crystal  space group  system  theory  remark  result  experiment
AgKIn2O2 (silver potassium indium oxide)  #8  -  DFT-r2SCAN  -  formation enthalpy -1.0 eV atom⁻¹  -
Fe4Cu3Pt2 intermetallic  #44  -  DFT-r2SCAN  -  formation enthalpy -0.1 eV atom⁻¹  -
CH4N2Se  P21212  -  rVV10  -  cell volume per atom 12 A^3/atom  -
ZnTa2O6 (zinc tantalum oxide)  #136  under biaxial strain of +1.5% in the (100) plane  DFT-r2SCAN  -  median ħω of optical transitions 7.097 eV; E_strained − E_unstrained 4.518 meV per atom; average of the two in-plane principal stresses (tension taken as positive) 4.365 GPa  -
NaCl (sodium chloride)  #160  lattice fixed to that of AgCl  DFT-PBEsol  -  mean NN distance 2.545 Å; average distance from the Na site to its 4 nearest neighbors 2.548 Å  -
CTe2  #60  under biaxial strain of +1.2% in the (001) plane  PET-OMAD-S+D3(BJ) (machine-learned potential)  -  average of the two in-plane principal stresses (tension taken as positive) 0.419 GPa  -
Cu2FeSnS4 (copper iron tin sulfide)  #42  -  DFT-PBEsol  -  cell volume per atom 19 A^3/atom  Cu2FeSnS4 (P-42m): volume 19.84 Å³/atom (diffraction)
ScMnF5 (scandium manganese fluoride)  #15  -  DFT-r2SCAN  without LO-TO splitting  top zone-centre optical mode 592 cm-1  -
CoPt2In3 intermetallic  #164  -  MS1  -  near-Fermi-level density of states (DOS, window half-width ≈ 0.2 eV) 0.300 states/eV per atom; degree of spin polarisation around EF -8.31 %; maximum local spin moment 1.742 μB  -
BaS6 (barium sulfide)  #15  -  SOGGA  -  hole effective mass (harmonic mean over directions) 0.504 m_e  -
NiZr4N5 (nickel zirconium nitride)  #87  -  r2SCAN+rVV10  -  net magnetization 0.2 μB per atom  -
BaGdFe4O7 (barium gadolinium iron oxide)  #82  -  DFT-PBEsol  -  net magnetization 1.8 μB per atom  -
V4NiGaC2 (vanadium nickel gallium carbide)  #187  -  rSCAN  -  near-Fermi-level density of states (DOS, window half-width ≈ 0.2 eV) 0.582 states/eV per atom  -
FeCo2Ga  Fm-3m  +1.6% biaxial strain in the (001) plane  DFT (LDA)  -  calculated bandgap energy 0.0 eV  unstrained FeCo2Ga (Fm-3m): band gap 0 eV (metallic, no gap)
TaTi2SiC4  P3m1  -  DFT-r2SCAN  -  cell volume per atom 13 A^3/atom  -
MnCo3Ga2 intermetallic  #164  -  DFT-r2SCAN  -  near-Fermi-level density of states (DOS, window half-width ≈ 0.4 eV) 0.611 states/eV per atom; degree of spin polarisation around EF 18.28 %; maximum local spin moment 3.255 μB  -
Ti8AgPdZn2 intermetallic  #139  -0.5% [001] uniaxial strain  PET-MAD-S 1.6 (machine-learned potential)  doubtful: it relaxed to a cell whose proportions differ from the given one's by over 8%  cell volume per atom 16 A^3/atom  -
Ca5Bi2O2  P4/mmm  +3.6% biaxial strain in the (001) plane  GW (G0W0@HSE06)  -  calculated Eg (direct) 2.293 eV; median ħω of optical transitions 5.195 eV  -
wolframite-type InTaO4  -  under biaxial strain of +0.5% in the (001) plane  DFT-r2SCAN  -  electron effective mass 1.04 m_e  -
LiCuAg2Cl4 (lithium copper silver chloride)  #38  -  DFT (LDA)  -  calculated bandgap energy 0.7 eV  -
MgHg2S3 (magnesium mercury sulfide)  #9  -  PBEsol+D3(BJ)  -  cell volume per atom 24 A^3/atom  -
Hg2Zn3Te5 (mercury zinc telluride)  #119  under biaxial strain of -1.5% in the (001) plane  DFT-r2SCAN  -  length of lattice vector a 4.370 Å; lattice parameter c 32.29 Å; ρ 6.652 g/cm^3; mean NN distance 2.700 Å; shortest Te–X distance (X in the first shell) 2.647 Å; maximum first-shell Te–neighbour separation r_max 2.820 Å  -
Cd4MnPd5 intermetallic  #123  -  SevenNet-l3i5 (machine-learned potential)  not the ground state  bulk elastic modulus 110 GPa  -
TiMo2S8 (titanium molybdenum sulfide)  #164  -  GFN1-xTB (tight binding)  -  cell volume per atom 23 A^3/atom  -
cubic ZrN  -  -  DFT-PBEsol  -  formation enthalpy -2.0 eV atom⁻¹  formation enthalpy -365.3 kJ/mol (298.15 K)
Ag2CaI4 (silver calcium iodide)  #12  -  DFT-HSE06  -  calculated Eg (direct) 3.330 eV  -
VMnPt4Al2 intermetallic  #99  -  DFT-HSE06  -  near-Fermi-level density of states (DOS, window half-width ≈ 0.4 eV) 0.236 states/eV per atom; maximum local spin moment 4.247 μB  -
NaLu2NbO6 (sodium lutetium niobium oxide)  #14  -  WC  doubtful: it includes the strain energy of another functional's geometry  formation enthalpy -3.2 eV atom⁻¹  -
MgZnPt6 intermetallic  #225  under biaxial strain of -2.4% in the (111) plane  r2SCAN+SOC  -  cell volume per atom 15 A^3/atom  -
Sc3SnN2  P63/mmc  -  DFT-HSE06  -  formation enthalpy -1.6 eV atom⁻¹  -
IrRh6Zn intermetallic  #123  -  DFT-r2SCAN  -  bulk elastic modulus 264 GPa  -
CsCaI3 (cesium calcium iodide)  #63  lattice fixed to that of CsPbI3  DFT-HSE06  -  mean NN distance 3.342 Å; average distance from the Ca site to its 6 nearest neighbors 3.202 Å  -